| Formula | Symmetry | Method | Remark | Result | measured |
|---|---|---|---|---|---|
| HfPtSn | F-43m | vdW-DF3-opt2 | - | cell length a 6.339 angstrom | a = 6.31 Å (diffraction) |
| monoclinic Al13Fe4 | - | r2SCANh | - | cell length a 15.347 angstrom; lattice parameter b 8.075 angstrom; c lattice constant 12.386 angstrom; β 107.80 ° | a = 15.495, b = 8.084, c = 12.491 Å (monoclinic, powder XRD, on the paper's own axes) |
| monoclinic cadmium metasilicate | - | BLYP | - | cell length a 7.119 angstrom; lattice parameter b 7.429 angstrom; c lattice constant 15.543 angstrom; β 95.18 ° | a = 6.946, b = 7.256, c = 15.07 Å (on the paper's own axes) |
| lanthanum magnesium titanate | P21/c, No. 14 | HSEsol | - | cell length a 5.501 angstrom; lattice parameter b 5.536 angstrom; c lattice constant 9.524 angstrom; β 125.20 ° | a = 5.564 Å (powder XRD, on the paper's own axes) |
| pyrite-type osmium ditelluride | - | HSEsol | - | cell length a 6.354 angstrom | a = 6.38 Å (C2 (pyrite type), diffraction) |
| K2SO4 | Pnma | r2SCAN+rVV10 | - | cell length a 7.399 angstrom; lattice parameter b 5.678 angstrom; c lattice constant 9.939 angstrom | a = 7.451, b = 5.75, c = 10.04 Å (200 K, diffraction, on the paper's own axes) |
| Ir3La | R-3m, No. 166 | LDA | - | cell length a 5.312 angstrom; c lattice constant 26.225 angstrom | a = 5.32, c = 26.34 Å (rhombohedral PuNi3 type, hexagonal setting, diffraction) |
| SrZrO3 | Pnma | BLYP | - | cell length a 5.934 angstrom; lattice parameter b 8.330 angstrom; c lattice constant 5.873 angstrom | a = 4.101 Å (perovskite, on the paper's own axes) |
| niobium pentaiodide | P-1, No. 2 | LAK | - | cell length a 7.262 angstrom; lattice parameter b 7.849 angstrom; c lattice constant 10.683 angstrom; α 108.81 °; β 91.30 °; unit cell angle ∠(a, b) 116.09 ° | a = 7.591, b = 10.322, c = 6.977 Å (X-ray diffraction, on the paper's own axes) |
| cubic ruthenium diselenide | - | AM05 | - | cell length a 5.910 angstrom | a = 5.93 Å (C2 (pyrite type), diffraction) |
| tantalum nickel sulfide | Cmcm, No. 63 | revTPSS | - | cell length a 3.365 angstrom; lattice parameter b 14.415 angstrom; c lattice constant 14.992 angstrom | a = 3.415, b = 12.146, c = 15.097 Å (orthorhombic, earlier experimental structure determination, on the paper's own axes) |
| monoclinic nickel diphosphide | C2/c, No. 15 | GGA-PBEsol | - | cell length a 6.339 angstrom; lattice parameter b 5.566 angstrom; β 119.70 ° | a = 6.374, b = 5.616, c = 5.629 Å (single crystal, 100 K, single-crystal X-ray diffraction, on the paper's own axes) |
| Ni3Si | Pm-3m | B3LYP | - | cell length a 3.511 angstrom | a = 3.5 Å (L1_2) |
| tugarinovite (molybdenum dioxide) | - | PBE+D3 | - | cell length a 5.550 angstrom; lattice parameter b 4.877 angstrom; c lattice constant 5.641 angstrom; β 120.17 ° | a = 4.86, c = 2.79 Å (distorted rutile, rutile-type subcell of distorted structure, on the paper's own axes) |
| NbCsB2O6 | Pmn21, No. 31 | SCAN | - | cell length a 7.558 angstrom; lattice parameter b 3.992 angstrom; c lattice constant 9.706 angstrom | a = 7.527, b = 3.988, c = 9.717 Å (diffraction, on the paper's own axes) |
| nickel orthotellurate | R3, No. 146 | GGA-PBE | - | cell length a 5.145 angstrom; c lattice constant 13.961 angstrom | a = 5.103, c = 13.755 Å (diffraction) |
| C14 Os2Y | - | PBE+D3 | - | cell length a 5.279 angstrom; c lattice constant 8.795 angstrom | a = 5.307, c = 8.79 Å (hexagonal Laves C14, MgZn2-type, 300 K, powder XRD) |
| MgCs2Ge3Se8 | P212121, No. 19 | optB86b-vdW | - | cell length a 7.675 angstrom; lattice parameter b 12.530 angstrom; c lattice constant 17.911 angstrom | a = 7.663, b = 12.724, c = 17.772 Å (293 K, diffraction, on the paper's own axes) |
| manganese bismuth telluride | R-3m, No. 166 | vdW-DF-cx | - | cell length a 4.288 angstrom; c lattice constant 40.619 angstrom | a = 4.334, c = 40.931 Å (room-temperature powder XRD) |
| zircon-type gadolinium vanadate | - | vdW-DF-cx | - | cell length a 7.202 angstrom; c lattice constant 6.322 angstrom | a = 7.211, c = 6.35 Å (zircon type, X-ray diffraction) |
| zirconium triselenide | P21/m, No. 11 | vdW-DF2 | - | cell length a 5.681 angstrom; lattice parameter b 3.886 angstrom; c lattice constant 9.892 angstrom; β 96.97 ° | a = 5.415, b = 3.753, c = 9.473 Å (295 K, powder X-ray diffraction, on the paper's own axes) |
| marcasite chromium diantimonide | - | r2SCAN+D3 | D3 may have made this false | cell length a 6.037 angstrom; lattice parameter b 6.893 angstrom; c lattice constant 3.289 angstrom | a = 6.034, b = 6.866, c = 3.266 Å (polycrystal, X-ray diffraction, on the paper's own axes) |
| Magnéli phase tetravanadium heptoxide | - | PBE+D3 | - | cell length a 5.508 angstrom; lattice parameter b 6.756 angstrom; c lattice constant 6.999 angstrom; α 64.44 °; β 70.65 °; unit cell angle ∠(a, b) 75.17 ° | a = 5.504 Å (four-circle X-ray diffraction, on the paper's own axes) |
| Sn4Ba8S15 | Pca21, No. 29 | HSE06+D3 | - | cell length a 28.318 angstrom; lattice parameter b 8.354 angstrom; c lattice constant 25.123 angstrom | - |